## ordered In<sub>0.5</sub>Ga<sub>0.5</sub>Sb (P3m1), 1 + 1 superlattice
r²SCAN results
cell volume per atom: 32.1 Å3/atom

## ordered RuGe<sub>0.5</sub>Si<sub>0.5</sub> (P2<sub>1</sub>)
MACE-MPA-0 (machine-learned potential) results
cell volume per atom: 13.9 Å3/atom

## CoNiCu (P3m1)
PET-OMat-S (machine-learned potential) results
cell volume per atom: 11.1 Å3/atom

## SnGeSi<sub>4</sub> (I-4m2), 1 + 1 superlattice
GGA-PBE results
cell volume per atom: 23.3 Å3/atom

## calcite-type gallium borate (R-3c)
MACE-MPA-0 (machine-learned potential) results
cell volume per atom: 9.0 Å3/atom
measured: volume = 8.53 Å³/atom (100 K, diffraction)

## GdScO<sub>3</sub> (gadolinium scandate) (P-3m1), 2 + 2 superlattice
GGA-PBE results
cell volume per atom: 12.8 Å3/atom
measured: GdScO3 (Pnma): volume = 12.47 Å³/atom (diffraction)

## Pb<sub>4</sub>S<sub>2</sub>SeTe (Pm)
GGA-PBEsol results
cell volume per atom: 28.8 Å3/atom

## ZB gallium arsenide
PBE+D4 results
cell volume per atom: 22.9 Å3/atom
measured: volume = 22.59 Å³/atom (diffraction)

## MoWS<sub>3</sub>Se (P3m1), 1 + 1 superlattice
PBE+D3(BJ) results
cell volume per atom: 17.9 Å3/atom

## CaAlIn intermetallic (Imma), 1 + 1 superlattice
r²SCAN results
cell volume per atom: 23.9 Å3/atom

## Ta2Nb2C2TeS (Pmm2), 3 + 3 superlattice
GGA-PBE results
cell volume per atom: 14.9 Å3/atom

## TiSeTe (P3m1)
PET-MAD-S 1.6 (machine-learned potential) results
cell volume per atom: 25.7 Å3/atom

## TiAl (titanium aluminide) (P4/mmm), 3 + 3 superlattice
GGA-PBEsol results
cell volume per atom: 16.3 Å3/atom

## ordered Al<sub>0.5</sub>Ga<sub>0.5</sub>Sb (C222)
GGA-PBEsol results
cell volume per atom: 22.8 Å3/atom

## La2Br3Cl3 (P-6), 1 + 1 superlattice
r²SCAN results
cell volume per atom: 29.0 Å3/atom

## chalcopyrite silver aluminum telluride
MACE-MPA-0 (machine-learned potential) results
cell volume per atom: 31.7 Å3/atom
measured: volume = 29.31 Å³/atom (diffraction)